DFT results

| crystal | space group | case | method | remark | result | measured |
|---|---|---|---|---|---|---|
| tetragonal FrTl2NbS4 | I-42m, No. 121 | -1.6% strain applied along the [110] axis | r2SCAN | - | lattice constant a 7.780 Å; lattice constant c 8.621 Å; density 5.432 g/cm³; mean distance to the nearest neighbour 2.656 Å; shortest distance from Tl to its first shell of neighbours 3.123 Å; longest distance from Tl to its first shell of neighbours 3.160 Å | - |
| SrMn2Sb2 | P-3m1 | -1% biaxial strain in the (0001) plane | PBEsol | not the ground state | lattice constant a 4.217 Å; lattice constant c 7.959 Å; density 5.976 g/cm³; mean distance to the nearest neighbour 2.738 Å; shortest distance from Sr to its first shell of neighbours 3.271 Å; longest distance from Sr to its first shell of neighbours 3.271 Å | unstrained SrMn2Sb2 (trigonal CaAl2Si2-type, P-3m1): a = 4.589, c = 7.753 Å (300 K, hexagonal setting, powder XRD) |
| orthorhombic ScGe2 | Cmcm, No. 63 | +3.6% strain applied along the [001] axis | r2SCAN | - | lattice constant a 3.834 Å; lattice constant b 14.91 Å; lattice constant c 3.925 Å; density 5.632 g/cm³; mean distance to the nearest neighbour 2.718 Å; shortest distance from Ge to its first shell of neighbours 2.580 Å | - |
| monoclinic Co2AgAl2 | Cm, No. 8 | - | PBEsol | - | lattice constant a 4.711 Å; lattice constant b 2.724 Å; lattice constant c 10.32 Å; density 7.096 g/cm³; mean distance to the nearest neighbour 2.500 Å; mean distance from Ag to its 12 nearest neighbours 2.743 Å | - |
| wurtz-stannite Ag2CdSiS4 | - | ε_biax = -0.8% in the (010) plane | HSE06 | - | lattice constant a 7.634 Å; lattice constant b 7.142 Å; lattice constant c 6.559 Å; density 4.500 g/cm³; mean distance to the nearest neighbour 2.282 Å; shortest distance from Ag to its first shell of neighbours 2.542 Å | Ag2CdSiS4 (Pmn21): a = 7.957 Å (single crystal, 294 K, single-crystal X-ray diffraction, on the paper's own axes) |
| rhombohedral CuSnAsTe | R3m, No. 160 | - | r2SCAN | - | lattice constant a 4.257 Å; lattice constant c 20.78 Å; density 5.878 g/cm³; mean distance to the nearest neighbour 2.499 Å | - |
| tetragonal SeO2 | P42/mbc, No. 135 | ε_biax = -3% in the (001) plane | r2SCAN+D3(BJ) | - | lattice constant a 8.079 Å; lattice constant c 5.089 Å; density 4.438 g/cm³; mean distance to the nearest neighbour 1.688 Å; shortest distance from Se to its first shell of neighbours 1.631 Å; longest distance from Se to its first shell of neighbours 1.804 Å | unstrained SeO2 (selenolite, P42/mbc): density = 4.162 g/cm³; unstrained SeO2 (tetragonal, P42/mbc): a = 8.35, c = 5.05 Å |
| tetragonal AgInI4 | I-4, No. 82 | at 3 GPa | r2SCAN | - | lattice constant a 6.044 Å; lattice constant c 11.70 Å; density 5.675 g/cm³; mean distance to the nearest neighbour 2.732 Å | - |
| trigonal GaSnSb | P-3m1, No. 164 | -1.5% strain applied along the [1-100] axis | r2SCAN | - | lattice constant a 4.418 Å; lattice constant c 10.91 Å; density 5.528 g/cm³; mean distance to the nearest neighbour 2.643 Å; shortest distance from Sb to its first shell of neighbours 2.701 Å; longest distance from Sb to its first shell of neighbours 2.825 Å | - |
| 27R-SiC | R3m, No. 160 | -1.5% strain applied along the [1-100] axis | HSE06 | - | lattice constant a 3.041 Å; lattice constant c 67.95 Å; density 3.272 g/cm³; mean distance to the nearest neighbour 1.867 Å; shortest distance from Si to its first shell of neighbours 1.866 Å; longest distance from Si to its first shell of neighbours 1.889 Å | unstrained SiC (27R, R3m): a = 3.08, c = 68 Å, density = 3.21 g/cm³ |
| cubic CoPt3Si8 | Pm-3m, No. 221 | - | r2SCAN | - | lattice constant a 5.647 Å; density 8.011 g/cm³; mean distance to the nearest neighbour 2.371 Å | - |
| monoclinic InGa2BAs4 | Cm, No. 8 | - | r2SCAN | - | lattice constant a 13.09 Å; lattice constant b 3.919 Å; lattice constant c 6.842 Å; density 5.417 g/cm³; mean distance to the nearest neighbour 2.295 Å; β of the conventional cell 99.47 ° | - |
| antiperovskite Sc3InN | Pm-3m | - | PBEsol | - | lattice constant a 4.415 Å; density 5.090 g/cm³; mean distance to the nearest neighbour 2.390 Å; mean distance from N to its 6 nearest neighbours 2.207 Å | a = 4.45 Å (powder) |
| P2Se | P21/m | -1.5% biaxial strain in the (001) plane | r2SCAN+D3(BJ) | - | lattice constant a 5.206 Å; lattice constant b 3.326 Å; lattice constant c 7.490 Å; density 3.792 g/cm³; mean distance to the nearest neighbour 2.262 Å; shortest distance from Se to its first shell of neighbours 2.303 Å | - |
| cubic ZrIrCuIn | F-43m, No. 216 | - | r2SCAN | - | lattice constant a 6.471 Å; density 11.32 g/cm³; mean distance to the nearest neighbour 2.802 Å | - |
| MgGa2GeN4 | Pmm2 | - | r2SCAN | - | lattice constant a 3.183 Å; lattice constant b 6.480 Å; lattice constant c 4.507 Å; density 5.223 g/cm³; mean distance to the nearest neighbour 1.884 Å | - |
| Mg2PtAg | P4/mmm | - | r2SCAN | - | lattice constant a 4.593 Å; lattice constant c 3.137 Å; density 8.822 g/cm³; mean distance to the nearest neighbour 2.781 Å | - |
| hexagonal-diamond Ge | - | -2% strain applied along the [1-100] axis | r2SCAN | - | lattice constant a 3.941 Å; lattice constant c 6.613 Å; density 5.357 g/cm³; mean distance to the nearest neighbour 2.428 Å; shortest distance from Ge to its first shell of neighbours 2.428 Å; longest distance from Ge to its first shell of neighbours 2.466 Å | Ge (P63/mmc): a = 3.986, c = 6.577 Å (nanostructure, synchrotron X-ray diffraction); unstrained Ge (Fd-3m): density = 5.33 g/cm³ (300 K, intrinsic) |
| tetragonal Mg5ZnO6 | P-4m2, No. 115 | at 1.5 GPa | r2SCAN | - | lattice constant a 5.548 Å; lattice constant c 5.539 Å; density 2.755 g/cm³; mean distance to the nearest neighbour 1.956 Å; shortest distance from Zn to its first shell of neighbours 1.979 Å; longest distance from Zn to its first shell of neighbours 1.979 Å | - |
| tetragonal NOIF4 | I4cm, No. 108 | at 3 GPa | HSE06+D3 | - | lattice constant a 6.200 Å; density 3.777 g/cm³; mean distance to the nearest neighbour 1.740 Å; mean distance from the I site to its 4 nearest neighbours 2.012 Å | - |
| tetragonal Al3AsSb2 | I-4m2, No. 119 | -3% strain applied along the [001] axis | r2SCAN | - | lattice constant a 4.299 Å; lattice constant c 17.48 Å; density 4.106 g/cm³; mean distance to the nearest neighbour 2.577 Å; shortest distance from Sb to its first shell of neighbours 2.640 Å; longest distance from Sb to its first shell of neighbours 2.642 Å | - |
| YScTe | P4/nmm | - | r2SCAN | - | lattice constant a 4.239 Å; lattice constant c 8.376 Å; density 5.771 g/cm³; mean distance to the nearest neighbour 3.049 Å; mean distance from Y to its 5 nearest neighbours 3.133 Å | - |
| InGaAl2P4 | Cm | - | r2SCAN | - | lattice constant a 13.09 Å; lattice constant b 3.940 Å; lattice constant c 6.830 Å; density 3.470 g/cm³; mean distance to the nearest neighbour 2.382 Å; β of the conventional cell 100.0 ° | - |
| monoclinic AgCuIn2S2Te2 | C2, No. 5 | - | r2SCAN | - | lattice constant a 8.400 Å; lattice constant b 12.01 Å; lattice constant c 5.999 Å; density 5.502 g/cm³; mean distance to the nearest neighbour 2.479 Å; β of the conventional cell 134.0 ° | - |
| HfPtNiZn | Imm2 | - | r2SCAN | doubtful: the k-mesh, or the interpolation on it, may be too coarse | lattice constant a 4.389 Å; lattice constant b 4.396 Å; lattice constant c 6.242 Å | - |
| tetragonal Y3PdAg2 | P4/mmm, No. 123 | - | r2SCAN | - | lattice constant a 3.566 Å; lattice constant c 10.85 Å; density 7.089 g/cm³; mean distance to the nearest neighbour 3.083 Å; mean distance from Pd to its 8 nearest neighbours 3.045 Å | - |
| HfTiSe2Te2 | P2/m | -1% uniaxial strain along [010] | rVV10 | - | lattice constant a 6.572 Å; lattice constant b 3.736 Å; lattice constant c 6.610 Å; density 6.550 g/cm³; mean distance to the nearest neighbour 2.699 Å; shortest distance from Hf to its first shell of neighbours 2.687 Å | - |
| Zr2As2TeSe | Imm2 | - | r2SCAN | - | lattice constant a 3.702 Å; lattice constant b 5.348 Å; lattice constant c 13.27 Å; density 6.814 g/cm³; mean distance to the nearest neighbour 2.749 Å; mean distance from As to its 6 nearest neighbours 2.790 Å | - |
| rhombohedral In2Al5As4Bi3 | R3m, No. 160 | -1.6% strain applied along the [1-100] axis | r2SCAN | - | lattice constant a 4.252 Å; lattice constant c 74.40 Å; density 5.464 g/cm³; mean distance to the nearest neighbour 2.560 Å; shortest distance from Al to its first shell of neighbours 2.461 Å; longest distance from Al to its first shell of neighbours 2.731 Å | - |
| monoclinic Sr3Zn2P4 | C2/m, No. 12 | - | r2SCAN | - | lattice constant a 15.80 Å; lattice constant b 4.205 Å; lattice constant c 6.746 Å; density 4.165 g/cm³; mean distance to the nearest neighbour 2.631 Å; β of the conventional cell 112.9 ° | - |
| rhombohedral In4Al3As2Sb5 | R3m, No. 160 | - | r2SCAN | - | lattice constant a 4.426 Å; lattice constant c 76.10 Å; density 5.012 g/cm³; mean distance to the nearest neighbour 2.668 Å; shortest distance from As to its first shell of neighbours 2.472 Å; longest distance from As to its first shell of neighbours 2.688 Å | - |
| cubic AuCaBi | F-43m, No. 216 | - | r2SCAN | - | lattice constant a 6.906 Å; density 8.993 g/cm³; mean distance to the nearest neighbour 2.991 Å; mean distance from Bi to its 4 nearest neighbours 2.991 Å | a = 6.851 Å (diffraction) |